Calculated properties

Task: estimate the GGA-PBEsol result for AlBP2 (P3m1).
Answer: volume 16 Å³ per atom

Task: estimate the GFN1-xTB (tight binding) result for body-centered cubic niobium metal (pressure: 1.5 GPa).
Answer: volume 19 Å³ per atom
Experimentally, Nb (Im-3m) at ambient pressure has a volume of 18.07 Å³/atom (diffraction).

Q: What does PET-OMAD-S (machine-learned potential) give for TaPd2 (Immm)?
A: The volume is 15 Å³ per atom.
Measurements on it find a volume of 15.36 Å³/atom (diffraction).

Q: What does r²SCAN give for InScN2 (P3m1, #156)?
A: The volume is 15 Å³ per atom.